TbPtC$_{2}$ (Amm2), -1% [100] uniaxial strain by PET-OMat-S (machine-learned potential) → energy relative to the unstrained structure 0.705 meV atom⁻¹, σ$_{uniaxial}$ (tensile > 0) -1.601 GPa
Sr3Li2Fe2O5Se2 (I4/mmm) by PET-OMat-S (machine-learned potential) → average volume per atom 16 Å³ per atom
InBi (P4/nmm), +4.5% equibiaxial strain in (100) by DFT (PBEsol) → average in-plane stress (tensile positive) 1.960 GPa
Ta$_{4}$CrFe$_{3}$ (P4/mmm) by r2SCAN meta-GGA (remark: doubtful) → average volume per atom 14 Å³ per atom
V5Al2C3 (R-3m) by SevenNet-l3i5 (machine-learned potential) → elastic stiffness c44 64.72 GPa, VRH Poisson's ratio 0.332, longitudinal sound velocity v$_{l}$ (polycrystalline) 7.179 km/s, isotropic aggregate V$_{S}$ 3.602 km/s, Debye temperature derived from elastic moduli 533.0 K
A15 V$_{3}$Ga, opposite spins on successive (111) layers by r2SCAN meta-GGA (remark: doubtful: it includes the strain energy of another functional's geometry) → energy difference E − E$_{FM}$ (reference initialized as FM) 12.60 meV per V atom
CePt (R$\bar{3}$m) by DFT (PBEsol) → heat of formation -0.4 eV per atom [experiment: CePt (Cmcm): formation enthalpy -207.6 kJ/mol (298 K, high temperature calorimetry)]
Pd$_{2}$BiTe (P$\bar{6}$m2), +2.4% [1$\bar{1}$00] uniaxial strain by MS-PBEl → electronic density of states near the Fermi level (within about 0.2 eV) 0.516 states/eV per atom, Fermi-surface average of v$_{F}$ 5.921 10⁵ m/s
V3Fe4 (I4/mmm), -2% biaxial strain in the (001) plane by DFT (PBEsol) (remark: doubtful) → relative change in the (001) interplanar spacing 1.825 %
Nb$_{6}$CoRh (Pm$\bar{3}$) by r2SCAN meta-GGA → electronic density of states near the Fermi level (within about 0.2 eV) 0.704 states/eV per atom
Al2Ti2O7 (C2/c), at 3 GPa by TM → electron band mass 2.29 m₀
SrLaAu$_{4}$Sn$_{4}$ (P4mm) by BLYP (remark: doubtful: the k-mesh, or the interpolation on it, may be too coarse) → electronic density of states near the Fermi level (within about 0.2 eV) 0.433 states/eV per atom
BaCaNH (P6$_{3}$mc) by DD-r²SCANH → theoretical lowest direct bandgap 3.051 eV, 50th-percentile optical transition energy 6.021 eV
CoAl$_{8}$ (I4/mmm) by EAM (force field) → average volume per atom 16 Å³ per atom
SrNiSO6 (P312) by HSE06 hybrid DFT → theoretical band gap 3.1 eV
C$_{10}$H$_{8}$N$_{2}$S$_{2}$ (P2$_{1}$/c), at a pressure of 4.5 GPa by rVV10 → hole effective mass m$_{h}$* harmonically averaged over directions 1.160 m₀
Fe$_{4}$Pt$_{3}$Ni (C2/m) by EAM (force field) → minimum optical phonon frequency ω$_{min}$ at the Γ point (imaginary modes negative) 70.26 cm-1
RuInO4 (P21/c) by PET-OMat-S (machine-learned potential) → average volume per atom 12 Å³ per atom
Sr2HfPtO6 (Fm-3m), at 10 GPa by DD-RSH-CAM → strong-absorption onset (α = 10 μm⁻¹) 6.536 eV, spectral reflectance at 589 nm 11.51 %, index of refraction at 589 nm 2.027, Im(ñ) at 589 nm 0.000, index of refraction at 193 nm 2.501, Im(ñ) at 193 nm 0.115
C$_{4}$H$_{6}$N$_{2}$O$_{4}$ (P$\bar{1}$), at a pressure of 1 GPa by TASK → theoretical band gap 3.7 eV
NbVF$_{6}$ (I4/mmm) by MACE-MPA-0 (machine-learned potential) → average volume per atom 17 Å³ per atom
MgAl$_{2}$Se$_{4}$ (Ima2), Ima2 configuration by B1WC → theoretical band gap 2.5 eV
SrMn$_{3}$O$_{4}$ (Cmmm) by DFT (PBEsol) → minimum optical phonon frequency ω$_{min}$ at the Γ point (imaginary modes negative) 130.5 cm-1
Sn$_{3}$Cd$_{4}$SeTe$_{6}$ (C2/m) by DFT (PBEsol) → average volume per atom 28 Å³ per atom
Cu3Au-type TiPt$_{3}$, -1% [110] uniaxial strain by MEAM (force field) → average volume per atom 15 Å³ per atom [experiment: unstrained TiPt3 (Pm-3m): volume 14.80 Å³/atom (diffraction)]
CdSnSi2O6 (R-3) by EV93 → theoretical lowest direct bandgap 1.676 eV
CrSn2 (P6222), +1.5% biaxial strain in the (0001) plane, other dimensions held by r2SCAN meta-GGA → magnetic moment 1.3 Bohr magnetons per atom
Hf$_{3}$CoNi$_{2}$Si$_{3}$ (P3m1) by RPA@r²SCAN → heat of formation -0.4 eV per atom
Ni$_{2}$PdCuIn$_{2}$ (P$\bar{6}$m2) by DFT-LDA → electronic density of states near the Fermi level (within about 0.2 eV) 0.463 states/eV per atom
Sr$_{3}$Ge$_{2}$O$_{7}$ (I4/mmm) by rigid-ion Morse (force field) → incompressibility 152 GPa
KLiCrO$_{4}$ (I$\bar{4}$), -1% equibiaxial strain in (001) by HSE06 hybrid DFT → theoretical band gap 4.6 eV
Mn$_{5}$CoNi (R3m), +1% equibiaxial strain in (0001) by r2SCAN meta-GGA → lattice parameter a 2.468 angstrom, length of lattice vector c 41.81 angstrom, density 8.859 g cm⁻³, mean nearest-neighbour distance 2.424 angstrom, d$_{min}$(Co–first shell) 2.403 angstrom, maximum distance from Co to its first-shell neighbors 2.481 angstrom